First-principles data

At the GFN1-xTB (tight binding) level, In₂PAs [P2₁/m] shows a V/N of 28.0 Å³ per atom.
At the rVV10 level, Sb₂Se₂Te [R3̄m] (shear strain of +4.5% between the [112̄0] and [0001] directions) shows an elastic strain energy of 5.161 meV/atom and a shear stress of 1.187 GPa.
According to PET-OMat-S (machine-learned potential), V₃B₄ [Immm] ([100] axis strained uniaxially by +1%) has a lowest optical-branch frequency at the BZ center (negative for an imaginary mode) of 242.0 1/cm.
At the MACE-MPA-0 (machine-learned potential) level, V4MoAl [P4/mmm] (at 2 GPa) (remark: without LO-TO splitting) shows a top zone-centre optical mode of 341 1/cm.
According to DFT (PBEsol), Cs₃TeO₄Cl [P4̄3m] has a lowest optical-branch frequency at the BZ center (negative for an imaginary mode) of 26.03 1/cm, a mean electronic dielectric constant ε∞ of 2.609, a direction-averaged n(0) of 1.615 and a Δn (ne − no) of 0.000.
As measured, unstrained Cu2MgSiS4 (Pmn21) has a volume of 18.83 Å³/atom (293 K, diffraction). At the DFT (r2SCAN) level, Cu₂MgSiS₄ [Pmn2₁] (+1.5% isotropic strain within the (001) plane) shows a V/N of 19.0 Å³ per atom.
When unstrained BAs (F-43m) is measured, the volume is 13.63 Å³/atom (diffraction). At the CHGNet 0.3.0 (machine-learned potential) level, wurtzite BAs [P6₃mc] ([0001] axis strained uniaxially by -3%) shows a V/N of 13.9 Å³ per atom.
At the DFT (r2SCAN) level, CsClF₂ [Pnnm] shows an a-axis lattice constant of 5.544 angstrom, a b of 7.644 angstrom, a cell length c of 4.983 angstrom, a mass per unit volume of 3.245 g cm⁻³, an average nearest-neighbor distance ⟨dNN⟩ of 2.160 angstrom and an average distance d_avg from Cl to the 2 nearest atoms of 1.870 angstrom.
According to r²SCAN+D3(BJ), HfTi2GeO8 [Cmm2] (remark: without LO-TO splitting) has a top zone-centre optical mode of 825 1/cm.
At the PET-OMat-S (machine-learned potential) level, Al₄GaInN₅As [Cm] shows a V/N of 13.2 Å³ per atom.
According to hybrid DFT (HSE06), MnHgSSe [Cm] (remark: not the ground state) has a magnetization M of 1.25 μB/atom.
According to HSE12s, Cu₂LaMg [Fm3̄m] (+3.6% equibiaxial strain in (111), other strain components zero) (remark: doubtful) has an elastic strain energy of 16.82 meV/atom.